HSE run on B2Ba2CaO6 [C2/m, monoclinic] finished: calculated bandgap energy = 5.8 eV
HSEsol run on AgBa15Sn8Te24 [P1, triclinic] finished: calculated bandgap energy = 0.3 eV
HSE run on Ag2CdGeSe2Te2 [C2, monoclinic] finished: calculated bandgap energy = 1.0 eV
DD-r²SCANH with spin-orbit coupling run on Cs2LiCl3 [Cmcm] finished: calculated bandgap energy = 8.6 eV
HSE run on Ca2OSe [P4/nmm, tetragonal] finished: calculated bandgap energy = 3.5 eV
HSE run on Ge4SeTe3 [P2/c, monoclinic] finished: calculated bandgap energy = 0.6 eV
HSE run on Al2MgSi2 [P-3m1, trigonal] finished: calculated bandgap energy = 0.0 eV
r²SCAN run on YGa2 [P6/mmm] finished: calculated bandgap energy = 0.0 eV [observed: band gap 0 eV (C32, a metal, no gap)]
HSE run on HgP2Rb4 [R-3m, rhombohedral] finished: calculated bandgap energy = 1.4 eV
r²SCANh run on Ba8CaO48Sr7Ti16 [I4mm, tetragonal] finished: calculated bandgap energy = 3.1 eV
evGW0 run on LiN3Si2 [Cmc21, orthorhombic] finished: calculated bandgap energy = 7.6 eV [observed: optical gap 6.4 eV (the energy of exciton creation, at an unstated temperature, by diffuse reflectance)]
r²SCANh run on PbCu2Te3 [Imm2] finished: calculated bandgap energy = 0.0 eV
DD-r²SCANH with spin-orbit coupling run on SrAs2O4 [C2/m] finished: calculated bandgap energy = 6.0 eV
r²SCAN run on OZnZr3 [Cmcm, orthorhombic] finished: calculated bandgap energy = 0.0 eV
evGW0 run on AlMgO4Sc [R3m, rhombohedral] finished: calculated bandgap energy = 7.4 eV
HSE run on O20Sn3Ti7 [Cmmm, orthorhombic] finished: calculated bandgap energy = 3.3 eV
r²SCANh run on BaCdO2 [Pnma, orthorhombic] finished: calculated bandgap energy = 2.2 eV
r²SCAN run on CuTe3Y4 [Cmmm, orthorhombic] finished: calculated bandgap energy = 0.0 eV
r²SCANh run on As31Ga16Mg8PSi8 [Cm, monoclinic] finished: calculated bandgap energy = 1.7 eV
HSE run on Cs3O4 [Fdd2, orthorhombic] finished: calculated bandgap energy = 0.0 eV
HSE run on HgS8Sn4 [R-3m, rhombohedral] finished: calculated bandgap energy = 0.0 eV
an optimally tuned hybrid with spin-orbit coupling run on AgZn2InTe4 [I-4] finished: calculated bandgap energy = 1.3 eV
HSE run on Cs2Ge2S5 [C2/c, monoclinic] finished: calculated bandgap energy = 3.7 eV
r²SCAN+rVV10 run on BiSc4Se3 [Pmmm, orthorhombic] finished: calculated bandgap energy = 0.0 eV
r²SCANh run on BiCd8Ga8P7S8 [P1, triclinic] finished: calculated bandgap energy = 1.9 eV
HSE run on Ba2BiGa11O20 [Cm, monoclinic] finished: calculated bandgap energy = 4.9 eV
r²SCAN+rVV10 run on As15CIn16 [I-43m, cubic] finished: calculated bandgap energy = 0.0 eV
HSE run on Ag2GeIn2Se6 [Cc, monoclinic] finished: calculated bandgap energy = 1.4 eV [observed: optical gap 1.55 eV (single crystal, 300 K, at fixed absorption level 300 cm-1, optical transmission)]
r²SCAN run on GaTi63 [Fmm2, orthorhombic] finished: calculated bandgap energy = 0.0 eV
HSE run on BiMoO4 [P-1, triclinic] finished: calculated bandgap energy = 1.8 eV
r²SCAN+rVV10 run on CdAlSbTe [Pmn21] finished: calculated bandgap energy = 1.5 eV
r²SCAN run on Ca3O8P2 [R-3m, rhombohedral], spin polarization neglected finished: calculated bandgap energy = 6.3 eV